{"compound": "Hf2Si", "space_group": "I4/mcm", "method": "HSE", "remark": "without LO-TO splitting", "highest phonon wavenumber at q = 0 (without LO–TO splitting) [cm-1]": 347}
{"compound": "InMnGaF6", "space_group": "P312", "system": "+3% biaxial strain in the (0001) plane", "method": "mTASK", "highest spin magnetic moment among all atomic sites [μ_B]": 4.750}
{"compound": "CaGa2Se4", "space_group": "Cccm", "method": "PET-MAD-S 1.6 (machine-learned potential)", "formation energy from the elements [eV atom⁻¹]": -1.17}
{"compound": "wurtzite aluminum nitride", "space_group": "P63mc", "system": "-2.25% (11-20) biaxial strain", "method": "revTPSS", "atomic volume [Å³ per atom]": 10.2, "experiment": "unstrained AlN (P63mc): volume = 10.43 Å³/atom (diffraction)"}